Simulation summary

Hf2SSe3 (space group P3m1), -1% biaxial strain in the (0001) plane by PBE+D3(BJ) → lowest zone-centre optic mode frequency (negative when imaginary) 24.29 cm-1
Mg3SSe2 (space group I-4m2) by PET-OMat-S (machine-learned potential) → lowest zone-centre optic mode frequency (negative when imaginary) 69.61 cm-1
MoSeTe, sheet by PBE → lowest zone-centre optic mode frequency (negative when imaginary) 133.1 cm-1
Bi2Te2S (space group R-3m), +3.6% biaxial strain in the (0001) plane by PET-OMAD-S+D3(BJ) (machine-learned potential) → lowest zone-centre optic mode frequency (negative when imaginary) 44.03 cm-1
Ga2TeSe (space group P63mc) by LDA → lowest zone-centre optic mode frequency (negative when imaginary) 18.21 cm-1
SiGe (space group P-6m2), -1% biaxial strain in the (10-10) plane by PET-OMat-S (machine-learned potential) → lowest zone-centre optic mode frequency (negative when imaginary) 72.19 cm-1
MgZnO2 (space group Pmc21), +3% uniaxial strain along [100] by PET-MAD-S 1.6 (machine-learned potential) → lowest zone-centre optic mode frequency (negative when imaginary) 104.2 cm-1
TiFe5Co6 (space group P2/m) by MACE-MPA-0 (machine-learned potential) → lowest zone-centre optic mode frequency (negative when imaginary) 118.8 cm-1
BaSrZr2O6 (space group Fm-3m) by SevenNet-0 (machine-learned potential) → lowest zone-centre optic mode frequency (negative when imaginary) -131.2 cm-1
BaSrTi2O6 (space group Amm2), +3% biaxial strain in the (001) plane by r2SCAN → lowest zone-centre optic mode frequency (negative when imaginary) -229.2 cm-1, mean electronic dielectric constant ε_∞ 5.312, directionally averaged long-wavelength refractive index 2.305 [lab value: Ba0.5Sr0.5TiO3 (alloy, Pm-3m): electronic permittivity 5.43 (298 K, square of refractive index, film deposited at 25% OMR, refractive index squared), refractive index 2.45 (film, at 470 nm, 298 K)]
GeSiO4 (space group Cmmm), +0.8% (001) biaxial strain by PBE → lowest zone-centre optic mode frequency (negative when imaginary) 185.3 cm-1
Li2F (space group P-3m1) by PET-OMat-S (machine-learned potential) → lowest zone-centre optic mode frequency (negative when imaginary) 187.3 cm-1
NaLiFe2As2 (space group P4mm) by MACE-MPA-0 (machine-learned potential) → lowest zone-centre optic mode frequency (negative when imaginary) 93.92 cm-1
Cd3MgSe3Te (space group P3m1) by r2SCAN → lowest zone-centre optic mode frequency (negative when imaginary) 26.96 cm-1
Al2CS (space group R3m), +2% uniaxial strain along [11-20] by LDA → lowest zone-centre optic mode frequency (negative when imaginary) 141.3 cm-1
NbW2TaSi5 (space group Cm) by PET-OMat-S (machine-learned potential) → lowest zone-centre optic mode frequency (negative when imaginary) 99.09 cm-1
Sr2MgB2S6 (space group C2/m) by PBEsol → lowest zone-centre optic mode frequency (negative when imaginary) -61.75 cm-1
RhAl2Ni (space group P3m1) by PET-OMat-S (machine-learned potential) → lowest zone-centre optic mode frequency (negative when imaginary) 97.40 cm-1
ScIn3C3 (space group P63/mmc) by PBE → lowest zone-centre optic mode frequency (negative when imaginary) 36.00 cm-1
WMoS4, sheet by LDA → lowest zone-centre optic mode frequency (negative when imaginary) 146.3 cm-1
CdZnSSe (space group R3m) by Stillinger-Weber (force field) → lowest zone-centre optic mode frequency (negative when imaginary) 89.44 cm-1
orthorhombic CaCl2 (space group Pnnm) by SevenNet-0 (machine-learned potential) → lowest zone-centre optic mode frequency (negative when imaginary) 22.06 cm-1
ScTaN2F2 (space group P-4m2), constrained to the YTaN2F2 lattice by PBE → lowest zone-centre optic mode frequency (negative when imaginary) -47.10 cm-1
Al3PAs2 (space group I-4m2), +2.25% uniaxial strain parallel to [100] by LDA → lowest zone-centre optic mode frequency (negative when imaginary) 90.81 cm-1, mean electronic dielectric constant ε_∞ 9.173, directionally averaged long-wavelength refractive index 3.029
SrLaGaO4 (space group I4mm), +2% uniaxial strain along [110] by PBEsol → lowest zone-centre optic mode frequency (negative when imaginary) 79.96 cm-1, mean electronic dielectric constant ε_∞ 4.528, directionally averaged long-wavelength refractive index 2.128 [lab value: unstrained SrLaGaO4 (tetragonal, I4/mmm): electronic permittivity 4.54 (along a, infrared reflectance); unstrained SrLaGaO4 (alloy, I4/mmm): refractive index 2.053 (along c, ellipsometry at 488 nm)]
NbAsO5 (space group P4/nmm), constrained to the NbPO5 lattice by PBEsol → lowest zone-centre optic mode frequency (negative when imaginary) -156.7 cm-1, mean electronic dielectric constant ε_∞ 4.447, directionally averaged long-wavelength refractive index 2.109, signed birefringence (n_ε − n_ω) -0.017
CaMg2PBi (space group P3m1) by MACE-MPA-0+D3(BJ) (machine-learned potential) → lowest zone-centre optic mode frequency (negative when imaginary) 103.0 cm-1
CsKGe2Cl6 (space group P4/mmm) by MACE-MPA-0 (machine-learned potential) → lowest zone-centre optic mode frequency (negative when imaginary) -132.1 cm-1
MgCdSSe (space group Pmm2), -3% biaxial strain in the (001) plane, other dimensions held by PBEsol → lowest zone-centre optic mode frequency (negative when imaginary) 48.87 cm-1, mean electronic dielectric constant ε_∞ 5.498
SnZnSeTe (space group R3m) by rVV10 → lowest zone-centre optic mode frequency (negative when imaginary) 30.70 cm-1
ZnSiN2 (space group P3m1), +0.75% (0001) biaxial strain by PBEsol → lowest zone-centre optic mode frequency (negative when imaginary) 162.9 cm-1
InGaS2 (space group P63mc) by PBE+D3(BJ) → lowest zone-centre optic mode frequency (negative when imaginary) 21.36 cm-1